O6SbSn2V (Pmm2) was studied in PET-OMat-S (machine-learned potential) (remark: without LO-TO splitting), where its highest optical phonon frequency at Γ equals 843 cm^-1.

Experiment gives NiSi (Pnma) a highest zone-centre phonon of 398 cm⁻¹ (film, Raman scattering at room temperature). NiSi (Pmmn) was studied in DFT (PBEsol) (remark: without LO-TO splitting), where its highest optical phonon frequency at Γ equals 416 cm^-1.

Within rev-vdW-DF2, WMoTe4 (P-6m2) (+2% biaxial strain in the (0001) plane) (remark: without LO-TO splitting) is found to have a highest optical phonon frequency at Γ of 279 cm^-1.

AlAs2In2Sb (P3m1) (-1.6% (0001) biaxial strain) was studied in r2SCAN meta-GGA (remark: without LO-TO splitting), where its highest optical phonon frequency at Γ equals 352 cm^-1.

AuCuNi4Sn2 (Amm2) was studied in SevenNet-l3i5 (machine-learned potential) (remark: without LO-TO splitting), where its highest optical phonon frequency at Γ equals 220 cm^-1.

Within DFT (PBEsol), Cl3In2K (Immm) (remark: without LO-TO splitting) is found to have a highest optical phonon frequency at Γ of 143 cm^-1.

Hg2SSe (P-4m2) (ε_[001] = +1%, uniaxial) was studied in PET-MAD-S 1.6 (machine-learned potential) (remark: without LO-TO splitting), where its highest optical phonon frequency at Γ equals 218 cm^-1.

TaNb (Cmmm) (on the lattice of TaW) was studied in DFT (PBE) (remark: without LO-TO splitting), where its highest optical phonon frequency at Γ equals 185 cm^-1.

CdCl2F2K2 (I4/mmm) was studied in PET-MAD-S 1.6 (machine-learned potential) (remark: without LO-TO splitting), where its highest optical phonon frequency at Γ equals 428 cm^-1.

C4Ge3Si5 (P3m1) was studied in PET-OMat-S (machine-learned potential) (remark: without LO-TO splitting), where its highest optical phonon frequency at Γ equals 819 cm^-1.

Bi2LiNaO6 (R32) was studied in SevenNet-0+D3(BJ) (machine-learned potential) (remark: without LO-TO splitting), where its highest optical phonon frequency at Γ equals 617 cm^-1.

AlGaNP (P3m1) (ε_[0001] = +3%, uniaxial) was studied in DFT-LDA (remark: without LO-TO splitting), where its highest optical phonon frequency at Γ equals 527 cm^-1.

Within PET-OMat-S (machine-learned potential), a sheet of ZrTiTe4 (remark: without LO-TO splitting) is found to have a highest optical phonon frequency at Γ of 239 cm^-1.

When AlP (F-43m) is measured, the zone-centre TO phonon is 13.2 THz. Within PET-MAD-S 1.6+D3(BJ) (machine-learned potential), B3 AlP (remark: without LO-TO splitting) is found to have a highest optical phonon frequency at Γ of 441 cm^-1.

Within PET-MAD-S 1.6 (machine-learned potential), MgSe2Zn (R-3m) (P = 0.5 GPa) (remark: without LO-TO splitting) is found to have a highest optical phonon frequency at Γ of 278 cm^-1.

Within PET-OMat-S (machine-learned potential), AuHg (P63/mmc) (remark: without LO-TO splitting) is found to have a highest optical phonon frequency at Γ of 153 cm^-1.

Hf3Si3N8 (R-3m) was studied in PET-MAD-S 1.6 (machine-learned potential) (remark: without LO-TO splitting), where its highest optical phonon frequency at Γ equals 879 cm^-1.

Al2LiZn2 (P4/nmm) was studied in PET-OMAD-S (machine-learned potential) (remark: without LO-TO splitting), where its highest optical phonon frequency at Γ equals 351 cm^-1.

AlInSb2 (P-4m2) (+2.4% strain along [001], no Poisson relaxation) was studied in PET-MAD-S 1.6+D3(BJ) (machine-learned potential) (remark: without LO-TO splitting), where its highest optical phonon frequency at Γ equals 308 cm^-1.

Within MACE-MPA-0+D3(BJ) (machine-learned potential), Bi2O6PbZr (R3) (remark: without LO-TO splitting) is found to have a highest optical phonon frequency at Γ of 558 cm^-1.

GeO8Si3 (Cmmm) was studied in DFT (PBEsol) (remark: without LO-TO splitting), where its highest optical phonon frequency at Γ equals 899 cm^-1.

Within PBEsol+D3, CaSe2 (I4/mmm) (ε_[001] = +3%, uniaxial) (remark: without LO-TO splitting) is found to have a highest optical phonon frequency at Γ of 226 cm^-1.

Within MACE-MPA-0 (machine-learned potential), N2OSiZr (Cm) (remark: without LO-TO splitting) is found to have a highest optical phonon frequency at Γ of 814 cm^-1.

Within PET-MAD-S 1.6 (machine-learned potential), AsCd3P (Cmme) (remark: without LO-TO splitting) is found to have a highest optical phonon frequency at Γ of 260 cm^-1.